compound & space group & case & functional & remark & result & measured \\
\hline
InSn & P4/mmm, tetragonal & - & DFT-HSE06 & - & density of states N(E) averaged over approximately E$_F$ ± 0.2 eV 0.439 states/eV per atom; mean Fermi velocity ⟨v$_F$⟩ 12.18 10⁵ m/s & - \\
Ta4CoSi & I422 & - & GAM & - & enthalpy of formation -0.61 eV per atom & - \\
Cd3In2GaBi3S3 & Cm & - & MACE-MPA-0 (machine-learned potential) & - & wavenumber of the lowest-lying optical phonon at the Brillouin zone centre (negative if imaginary) 37.42 cm-1 & - \\
cinnabar-type HgO & - & - & M08-SO & - & computed lowest direct bandgap 5.533 eV & - \\
ZrCu2In & Fm-3m & - & PET-OMAD-S (machine-learned potential) & - & v$_L$ (polycrystal) 4.580 km/s; polycrystalline shear wave velocity 2.320 km/s; θ$_D$ from elastic constants 307.5 K & - \\
KRbSnCl$_6$ & P3m1, trigonal & - & DFT-PBEsol & doubtful & directionally averaged hole effective mass (harmonic mean) 1.640 m_e & - \\
KRbNa$_2$Cd$_2$Te$_4$ & C222, orthorhombic & - & DFT-r2SCAN & - & static dielectric constant ε$_0$ 14.5 & - \\
Co$_5$In$_3$ & Im$\bar{3}$m, cubic & - & DFT-HSE06 & - & computed E$_g$ 0.00 eV & - \\
Pd$_4$CuIn$_3$ & P4/mmm, tetragonal & - & MS1 & - & computed E$_g$ 0.00 eV & - \\
CsLi$_2$Sb & R$\bar{3}$m, rhombohedral & - & AM05 & - & average electron effective mass 0.23 m_e & - \\
Sc2InSe & R-3m & - & PET-MAD-S 1.6 (machine-learned potential) & - & enthalpy of formation -1.14 eV per atom & - \\
Cu$_4$Zn$_2$Si$_2$Se$_5$S$_3$ & P1, triclinic & [001], [100] shear strain component = +6.75% & PBE0 & - & computed lowest direct bandgap 2.738 eV & - \\
Cd4Hg2S3Se3 & Cm & - & PET-OMAD-S (machine-learned potential) & - & enthalpy of formation -0.45 eV per atom & - \\
CrB$_4$ & Pnnm, orthorhombic & - & DFT-HSE06 & - & density of states N(E) averaged over approximately E$_F$ ± 0.4 eV 0.066 states/eV per atom & - \\
1T-PdSe2 & P-3m1 & - & rVV10 & - & V/N 21.1 Å3/atom & PdSe2 (Pbca): volume = 21.20 Å³/atom (diffraction) \\
TmBi$_2$O$_4$Br & P4/mmm, tetragonal & - & v2-sregTM & - & computed E$_g$ 0.00 eV & - \\